At the PBEsol level, Ti2HfMoC4 (C2/m) shows a θ_D from elastic constants of 742.8 K. According to r2SCAN, ZrCuAl (Imma) has a θ_D from elastic constants of 472.0 K. At the PBEsol level, ordered Cd0.25Zn0.75S0.625Te0.375 (P3m1) shows an average volume per atom of 23.7 Å³ per atom. According to r2SCAN, ordered Ir3Sn0.5Ge0.5 (P4_2/mcm) has a density of 18.53 g cm⁻³, an average nearest-neighbour interatomic distance of 2.589 Å, an a of 5.365 Å and a cell length c of 8.373 Å. According to r2SCAN, Cu6SiO8 (Fm-3m) (at 6 GPa) has an average volume per atom of 11.5 Å³ per atom. At the r2SCAN level, La2Lu2Ge2O (I4/mmm) (remark: without LO-TO splitting) shows a highest Γ-point phonon frequency of 414 cm-1. At the PET-MAD-S 1.6 (machine-learned potential) level, ordered Ga0.8Al0.2Sb0.4As0.6 (Imm2) shows a θ_D from elastic constants of 298.7 K. At the HSE06 level, Al4SnSe8 (R3m) shows a computed lowest direct bandgap of 0.728 eV. According to optPBE-vdW, PdAgSn6 (R-3) (remark: doubtful: it includes the strain energy of another functional's geometry) has a heat of formation of -0.03 eV atom⁻¹. At the PET-OMat-S (machine-learned potential) level, W2RuCo (P4/mmm) (remark: without LO-TO splitting) shows a highest Γ-point phonon frequency of 231 cm-1. At the revTPSS level, VCrB2 (Amm2) ((001) in-plane biaxial strain of +0.75%) shows an average DOS within approximately ±0.2 eV of the Fermi level of 0.562 states/eV per atom and an avg. Fermi velocity v_F of 3.465 10⁵ m/s. According to HSE06, NbVO5 (P4/nmm) has an average volume per atom of 13.4 Å³ per atom. According to PBEsol, TiV2Mo (Fm-3m) has a bulk modulus K of 191 GPa. According to r2SCAN+D3(BJ), C4H6O2S2 (P-1) has an average volume per atom of 10.5 Å³ per atom. Experiment gives C4H6O2S2 (P-1) a volume of 10.92 Å³/atom (153 K, diffraction). According to mTASK, In2Se (C2/m) ((100) in-plane biaxial strain of +2.4%) has an average DOS within approximately ±0.2 eV of the Fermi level of 0.061 states/eV per atom. At the r2SCAN+rVV10 level, CO2 (P42/mnm) (at 4 GPa) shows an average volume per atom of 11.1 Å³ per atom. In the lab, CO2 (Pa-3) at ambient pressure shows a volume of 14.82 Å³/atom (150 K, diffraction).